{"compound": "Th2ZrO6", "space_group": "P-3m1", "method": "DFT (PBEsol)", "formation energy [eV per atom]": -3.80}
{"compound": "PdAg", "space_group": "Fd-3m", "method": "PET-MAD-S 1.6 (machine-learned potential)", "volume [Å³ per atom]": 16.0}
{"compound": "Mg3NbIr4", "space_group": "I4/mmm", "method": "r2SCAN meta-GGA", "volume [Å³ per atom]": 15.1}
{"compound": "Mo2W5", "space_group": "R-3m", "system": "on the lattice of Ta2W5", "method": "HISS", "density of states within about 0.2 eV of the Fermi level [states/eV per atom]": 0.299}
{"compound": "TaCu3", "space_group": "P-6m2", "method": "r2SCAN meta-GGA", "elastic Debye temperature [K]": 256.9}
{"compound": "Ge2C3", "space_group": "R3m", "system": "at 2 GPa", "method": "GFN1-xTB (tight binding)", "density of states within about 0.2 eV of the Fermi level [states/eV per atom]": 0.172}
{"compound": "CsRb4CuSb2", "space_group": "R-3m", "system": "+2.25% shear strain between [0001] and [1-100]", "method": "r2SCAN meta-GGA", "energy relative to the unstrained cell [meV/atom]": 0.104, "shear stress [GPa]": 0.039}
{"compound": "ZnSnS", "space_group": "Cmcm", "system": "at 1 GPa", "method": "optB88-vdW", "density of states within about 0.2 eV of the Fermi level [states/eV per atom]": 0.212}
{"compound": "Mg2PN3", "space_group": "Cmc21", "system": "+0.75% uniaxial strain along [001]", "method": "N12", "volume [Å³ per atom]": 10.5, "lab value": "unstrained Mg2PN3 (Cmc21): volume = 10.87 Å³/atom (diffraction)"}
{"compound": "Cu5Al3", "space_group": "P3m1", "method": "rVV10", "remark": "doubtful", "density of states within about 0.2 eV of the Fermi level [states/eV per atom]": 0.346}
{"compound": "Sr4MgSe5", "space_group": "I4/mmm", "system": "on the lattice of Sr4MgS5", "method": "HSE06 hybrid DFT", "theoretical smallest direct gap [eV]": 2.595}
{"compound": "MgAl2O4 (magnesium aluminate)", "space_group": "Cmcm", "method": "HSE06+BSE", "refractive index at 589 nm with excitons": 1.799, "lab value": "MgAl2O4 (spinel, Fd-3m): refractive index = 1.72 (visible light)"}
{"compound": "CaMgSb", "space_group": "I4/mmm", "system": "-3% uniaxial strain along [001]", "method": "DFT (PBEsol)", "density of states within about 0.2 eV of the Fermi level [states/eV per atom]": 0.261, "energy relative to the unstrained cell [meV/atom]": 7.460, "uniaxial stress, positive in tension [GPa]": -3.086}
{"compound": "Ca2RhZnO6", "space_group": "C2/m", "method": "r2SCAN meta-GGA", "shortest distance from Rh to its first shell of neighbours [Å]": 1.926, "longest distance from Rh to its first shell of neighbours [Å]": 1.927}
{"compound": "NbNiNO", "space_group": "P4/nmm", "method": "r2SCAN meta-GGA", "lattice constant a [Å]": 3.248, "lattice constant c [Å]": 7.110, "density [g/cm³]": 8.039, "mean distance to the nearest neighbour [Å]": 2.137}
{"compound": "In3Al2PSb4", "space_group": "C2", "system": "-1.5% biaxial strain in the (001) plane", "method": "GW (G₀W₀@r²SCAN)", "theoretical band gap [eV]": 1.39}
{"compound": "Pt5Ag", "space_group": "P4/mmm", "method": "DFT (PBEsol)", "volume [Å³ per atom]": 15.2}
{"compound": "Ga2B3N5", "space_group": "Cm", "system": "+1.5% biaxial strain in the (010) plane", "method": "DFT (PBEsol)", "remark": "doubtful", "hole mass (harmonic mean over directions) [m_e]": 0.660}
{"compound": "Ni12In3Sn", "space_group": "P4/mmm", "method": "SevenNet-l3i5 (machine-learned potential)", "shear modulus (Hill average) [GPa]": 55.20, "Young's modulus (Hill average) [GPa]": 148.2, "elastic constant C11 [GPa]": 204.3, "elastic constant C12 [GPa]": 132.5, "elastic constant C13 [GPa]": 133.5, "elastic constant C33 [GPa]": 204.6}
{"compound": "Sr4PbS5", "space_group": "I4/m", "method": "MS-PBEl", "remark": "doubtful: it includes the strain energy of another functional's geometry", "formation energy [eV per atom]": -1.87}
{"compound": "GaB2N2P", "space_group": "P3m1", "method": "LAK", "remark": "doubtful: it includes the strain energy of another functional's geometry", "formation energy [eV per atom]": -0.37}
{"compound": "YCoF5", "space_group": "C2/c", "method": "DFT (PBEsol)", "largest spin moment on one atom [μB]": 2.685}
{"compound": "CsRbNaAs", "space_group": "P63mc", "method": "r²SCAN+D3(BJ)-ATM", "remark": "doubtful", "hole mass (harmonic mean over directions) [m_e]": 1.153}
{"compound": "Ca3NbFe2S9", "space_group": "P-3m1", "method": "PET-OMat-S (machine-learned potential)", "lowest optical phonon at the zone centre (negative if imaginary) [cm⁻¹]": -143.3}